First-principles data

With DFT-PBEsol, we obtain for MnAs2O6 [P-31m] (remark: doubtful) a hole mass (harmonic mean over directions) of 0.977 m_e.
Calculations on Co6Sc4TaZr [I4/mmm, tetragonal] with DFT-PBEsol yield a formation energy of -0.33 eV/atom.
Calculations on Hf3PtSb2Zr3 [P-62m, hexagonal] with DFT (LDA) yield a density of states within about 0.2 eV of the Fermi level of 0.654 states/eV per atom.
Calculations on BiSc5Se4 [Immm, orthorhombic] (-0.5% biaxial strain in the (001) plane) with DFT-r2SCAN yield a longest distance from Bi to its first shell of neighbours of 2.938 Å and a strain normal to the (001) plane of 0.368 %.
With PET-OMat-S (machine-learned potential), we obtain for CuOs2Rh5 [I4/mmm, tetragonal] a volume of 13.9 Å³/atom.
Calculations on Bi-IV [Cmce] with DFT-HSE06 yield a volume of 31.6 Å³/atom. Experiment gives Bi (R-3m) a volume of 35.38 Å³/atom (diffraction).
With PBEsol+U, we obtain for FeLiO6Sn2 [R3, rhombohedral] (spins parallel) a largest spin moment on one atom of 4.354 μB.
With DFT-r2SCAN, we obtain for AgF6Ti [P-1, triclinic] a hole mass (harmonic mean over directions) of 2.168 m_e and a largest spin moment on one atom of 0.652 μB.
With HSE06+BSE, we obtain for F6SnSr [R-3m, rhombohedral] a binding energy of the lowest direct exciton of 1.856 eV, an energy of the lowest bright exciton of 5.945 eV and a refractive index at 589 nm with excitons of 1.571.
With DFT-HSE06, we obtain for CFeGaZr2 [P4/mmm, tetragonal] (remark: not the ground state) a net magnetic moment of 0.55 μB/atom.
Calculations on Ru4Co2MnNi [Amm2] with r²SCAN+rVV10 (remark: doubtful: it includes the strain energy of another functional's geometry) yield a formation energy of 0.13 eV/atom.
With r²SCAN+rVV10, we obtain for OsS2Br12 [C2/m] (on the lattice of OsSe2Br12) a largest spin moment on one atom of 1.293 μB.
Calculations on BaCuLuS2Se [Cmcm, orthorhombic] with DFT-r2SCAN yield a density of 6.042 g/cm³, a mean distance to the nearest neighbour of 2.560 Å, a lattice constant a of 4.010 Å, a lattice constant b of 13.75 Å, a lattice constant c of 10.34 Å and a mean distance from the Lu site to its 6 nearest neighbours of 2.742 Å.
Calculations on Li2MgSn [F-43m, cubic] with SevenNet-0 (machine-learned potential) yield a bulk modulus of 32 GPa.
Calculations on Mg2PbS4Zn [P3m1, trigonal] (on the lattice of Mg2HgZnS4) with DFT-HSE06 yield a theoretical smallest direct gap of 2.479 eV and a hole mass (harmonic mean over directions) of 1.235 m_e.
With MACE-MPA-0 (machine-learned potential), we obtain for CoIr4 [R-3m, rhombohedral] a bulk modulus of 360 GPa.